[DFT-HSE06] Fe2PdCo6 in C2/m (remark: doubtful: it includes the strain energy of another functional's geometry): formation energy per atom = -0.1 eV atom⁻¹
[DFT-PBEsol] Sc2Pd4ZnIn in R-3m, -0.75% biaxial strain in the (11-20) plane: mean atomic volume = 16 Å³/atom
[PET-OMat-S+D3(BJ) (machine-learned potential)] Cs2TeCl2Br4 in I4/mmm (remark: without LO-TO splitting): highest-frequency Γ mode without LO–TO splitting = 246 cm-1
[DFT-r2SCAN] Au2Al2C3 in R3m, at 3 GPa: mean atomic volume = 13 Å³/atom
[MACE-MPA-0 (machine-learned potential)] NpCo2 in Fd-3m, +0.75% biaxial strain in the (001) plane: mean atomic volume = 15 Å³/atom [expt.: unstrained NpCo2 (Fd-3m): volume 14.56 Å³/atom (diffraction)]
[TM] CrAg3 in Pm-3m: formation energy per atom = 0.3 eV atom⁻¹
[DFT-r2SCAN] BaZnBiSb in I4/mmm: density = 7.043 g cm⁻³, ⟨d_NN⟩ = 3.090 Å, cell length a = 4.572 Å, lattice parameter c = 24.07 Å, average nearest-neighbor distance at the 12-coordinate Ba site = 3.714 Å
[GW (G0W0@PBE)] MgLi3 in Pm-3m (remark: doubtful): mean Fermi velocity ⟨v_F⟩ = 7.631 10⁵ m/s
[DFT-HSE06] Rb2CdGeSe4 in I-4, I-4 order with 33% unlike pairs: formation energy per atom = -0.8 eV atom⁻¹
[DFT (LDA)] Ta2Re in I4/mmm: elastic constant C13 = 193.2 GPa, elastic constant C33 = 436.5 GPa, elastic constant C44 = 135.9 GPa, Hill-averaged Poisson ratio = 0.296, isotropic aggregate V_P = 4.974 km/s, polycrystalline shear wave velocity = 2.676 km/s
[WC] Ba5CuZn4 in P4/mmm: near-Fermi-level density of states (DOS, window half-width ≈ 0.2 eV) = 0.756 states/eV per atom
[vdW-DF3-opt1] WCuRu3 in Cm: near-Fermi-level density of states (DOS, window half-width ≈ 0.2 eV) = 0.797 states/eV per atom
[MACE-MPA-0 (machine-learned potential)] PbTiGeO5 in C2/c: formation energy per atom = -2.2 eV atom⁻¹
[MACE-MPA-0 (machine-learned potential)] Fe2PtPd3Ir2 in Pmmm: formation energy per atom = 0.0 eV atom⁻¹
[SevenNet-0 (machine-learned potential)] zircon (ZrSiO4), +2% biaxial strain in the (110) plane: mean atomic volume = 12 Å³/atom [expt.: unstrained ZrSiO4 (I41/amd): volume 10.94 Å³/atom (diffraction)]
[DFT-PBEsol] Ag2SnSe3 in Cmc21: cell length a = 12.65 Å, b-axis length = 7.336 Å, lattice parameter c = 6.973 Å, density = 5.863 g cm⁻³, ⟨d_NN⟩ = 2.563 Å [expt.: Ag2SnSe3 (cubic): density 7.02 g/cm³ (synthesized at 6.5 GPa and 1000 C)]